With GFN1-xTB (tight binding), we obtain for Sn₂Ge₅C (space group R3m) an average volume per atom of 19.8 A^3/atom. As measured, CuO (C2/c) has a density of 6.49 g/cm³. With r2SCAN meta-GGA, we obtain for CuO (space group P4₂/mmc) a crystal density of 6.153 g/cm^3, a mean NN distance of 1.933 Å, an a-axis lattice constant of 2.895 Å, a unit-cell parameter c of 5.123 Å and an avg. NN distance at the Cu site (4 neighbors) of 1.933 Å. With rSCAN, we obtain for PbSnSSe (space group R3m) (-3% biaxial strain in the (0001) plane) an average in-plane stress (tensile positive) of -2.550 GPa. Calculations on MgCd₂Zn₂O₅ (space group R3m) (-2% biaxial strain in the (10-10) plane) with HSE06 hybrid DFT yield a calculated electronic band gap of 1.77 eV. Calculations on CsSbTeO₆ (space group P312) with r2SCAN+rVV10 yield a ΔH_f of -1.54 eV per atom. Calculations on Li₂Ba₂PAs (space group P6̄m2) with r2SCAN meta-GGA yield an orientationally averaged effective hole mass (harmonic average) of 0.381 m₀. Calculations on Mo2Cu3Ag3 (space group Amm2) with AM05 yield a calculated electronic band gap of 0.00 eV. With r2SCAN meta-GGA, we obtain for Zr2NbCo6Sn3 (space group Immm) an average volume per atom of 15.1 A^3/atom. Calculations on Au₄GeBi₂S (space group I4/mmm) with HSE06 hybrid DFT yield a ΔH_f of 0.16 eV per atom. With r2SCAN meta-GGA, we obtain for Mg₂CdZnSe₄ (space group P4̄m2) (-1% biaxial strain in the (110) plane) a lattice strain perpendicular to the (110) planes of 1.327 %. With DFT (PBEsol), we obtain for Pb₄SnS₃Se₂ (space group I4mm) (remark: without LO-TO splitting) a highest phonon wavenumber at q = 0 (without LO–TO splitting) of 201 cm-1. Calculations on Hf₂ZrTi₃N₆ (space group C2/m) (at 9 GPa) with PET-OMat-S (machine-learned potential) yield an average volume per atom of 10.4 A^3/atom. Calculations on Rb₂CaZnF₆ (space group Fm3̄m) with r2SCAN meta-GGA yield a calculated electronic band gap of 6.31 eV. With rVV10, we obtain for HgI (space group Cmme) a frequency of the lowest Γ-point optical mode (negative values denote imaginary frequencies) of -56.99 cm-1. Calculations on Fe₆AlGe (space group P4/mmm) with DFT-LDA yield an average volume per atom of 11.2 A^3/atom. With DFT (PBEsol), we obtain for Cs₂LiIrO₆ (space group Fm3̄m) a c11 of 43.82 GPa, a c12 of 45.37 GPa and a c44 of 35.24 GPa. With GFN1-xTB (tight binding), we obtain for In4AlN5 (space group Imm2) (+1.2% uniaxial strain along [010]) (remark: without LO-TO splitting) a highest phonon wavenumber at q = 0 (without LO–TO splitting) of 475 cm-1. Calculations on Au₄AgSn₃ (space group Pmm2) (-2% uniaxial strain along [001]) with PET-OMat-S (machine-learned potential) (remark: without LO-TO splitting) yield a highest phonon wavenumber at q = 0 (without LO–TO splitting) of 165 cm-1. With r2SCAN meta-GGA, we obtain for SrFeCoP₂ (space group I4̄m2) a ΔH_f of -0.81 eV per atom. With HSE06 hybrid DFT, we obtain for TiV₂SiC₄ (space group P3m1) a c33 of 342.9 GPa, a c44 of 61.29 GPa, a ν_H of 0.331, a longitudinal wave velocity of the polycrystalline aggregate of 8.792 km/s, a S-wave velocity of the polycrystalline material of 4.423 km/s and a Debye temperature derived from elastic moduli of 657.0 K. Calculations on TiVMoSnS₈ (space group P2/m) with PBEsol+SOC yield an electronic density of states near the Fermi level (within about 0.4 eV) of 0.552 states/eV per atom, a largest atomic spin magnetic moment of 1.091 Bohr magnetons and a largest single-atom μ_orb (magnitude) of 0.027 Bohr magnetons. Calculations on Pb₄SeS₃ (space group Pm3̄m) with HSE06 hybrid DFT yield a calculated electronic band gap of 0.76 eV. Measurements on YNbO4 (monoclinic fergusonite, C2/c) find a band gap of 4.56 eV (powder, 300 K, diffuse reflectance). With DD-r2SCANH, we obtain for YNbO₄ (space group F4̄3m) a calculated minimum direct energy gap of 8.762 eV. With optPBE-vdW, we obtain for MgHgSiGeAs₄ (space group I4̄) an average volume per atom of 25.6 A^3/atom. In experiments on MoP (P-6m2), the volume is 14.35 Å³/atom (diffraction). With AM05, we obtain for WC-type MoP an average volume per atom of 14.0 A^3/atom. With r2SCAN meta-GGA, we obtain for Sr₄Te₃ (space group R3̄m) (at 2 GPa) a calculated electronic band gap of 0.00 eV. With DFT-LDA, we obtain for Zr3CuAu2Ga3Sn3 (space group P-1) an electronic density of states near the Fermi level (within about 0.4 eV) of 0.409 states/eV per atom. Calculations on Ta₂ZrCN₂ (space group Pm) with r2SCAN meta-GGA yield an a-axis lattice constant of 5.235 Å, a b-axis length of 2.988 Å, a unit-cell parameter c of 5.383 Å, a crystal density of 11.09 g/cm^3, a mean NN distance of 2.114 Å and a Zr–neighbour distance averaged over the 6 closest atoms of 2.277 Å. With PET-OMat-S (machine-learned potential), we obtain for CuHf₂P₃ (space group P4̄m2) a bulk modulus K of 122 GPa. Calculations on SrPtWO₆ (space group P312) with HSE06 hybrid DFT (remark: without LO-TO splitting) yield a highest phonon wavenumber at q = 0 (without LO–TO splitting) of 792 cm-1. With vdW-DF-C09, we obtain for PtNiCuAl₃ (space group P3m1) an electronic density of states near the Fermi level (within about 0.2 eV) of 0.253 states/eV per atom. Calculations on Nb2Ru (space group P-3m1) (on the lattice of Hf2Ru) with HSE06 hybrid DFT yield an electronic density of states near the Fermi level (within about 0.2 eV) of 0.322 states/eV per atom.